Ir$_{3}$Fe [Pm$\bar{3}$m, #221] (+1.6% [001] uniaxial strain) was studied in PBEsol, where its volume equals 13.5 Å³ per atom.

Within HSE06, In5AlAs4Sb2 [P3m1] is found to have a volume of 29.6 Å³ per atom.

Within r2SCAN, WHfO$_{4}$ [I$\bar{4}$m2, #119] is found to have a density of states within about 0.2 eV of the Fermi level of 0.440 states/eV per atom.

Within PBEsol, CoLaO$_{3}$ [Imma, #74] (at p = 3 GPa) is found to have a volume of 10.7 Å³ per atom. As measured, CoLaO3 (Pm-3m) at ambient pressure has a volume of 11.15 Å³/atom (diffraction).